HgPm₆Se₄ in Cmcm, orthorhombic was studied in r²SCAN+rVV10, where its density ρ equals 7.59 g/cc, its energy relative to competing phases equals 11 meV atom⁻¹ and its DOS(EF) equals 0.52 per eV per atom.
defect chalcopyrite In₂CdTe₄ was studied in HSE06 with spin-orbit coupling, where its theoretical Eg equals 1.4 eV. As measured, it has a band gap of 1.27 eV (optical absorption).
Within r2SCAN, Bi₂Ca in Cmcm, orthorhombic is found to have a volume of 31 Å³ per atom. Experimentally, it has a volume of 30.82 Å³/atom (diffraction).
orthorhombic SiAs2 in Pbam was studied in HSE06, where its theoretical Eg equals 1.5 eV.
AlGeTe in R-3m was studied in r²SCAN+rVV10, where its modulus of rigidity (G) equals 21 GPa and its modulus of elasticity in tension equals 52 GPa.
LuAP (AlLuO₃) was studied in HSE06, where its theoretical Eg equals 7.7 eV.
AlZnTb(112̄4) in P6₃/mmc, hexagonal was studied in r2SCAN, where its WF equals 3.7 eV.
Within r2SCAN, PtTa in P4/mmm, tetragonal is found to have a modulus of rigidity (G) of 129 GPa and a modulus of elasticity in tension of 333 GPa.
Within r2SCAN, SnZnNa₂S₄(301) in I4̄, tetragonal is found to have a surface energy per unit area of 0.4 J m⁻².
Within r2SCAN, MgDy₄S₇ in Cm, monoclinic (remark: 4f moments left out) is found to have a total magnetic moment per atom of 0.0 μ_B/atom.
CdHgTeSe in R3m, rhombohedral was studied in HSE06+D3, where its theoretical Eg equals 0.5 eV.
Within r2SCAN, CuY₃O in Cmcm, orthorhombic (remark: the magnetic order is undecided) is found to have a largest local moment of 0.07 μB, a spontaneous magnetization of 0.06 T and an abs(P(EF)) of 30 %.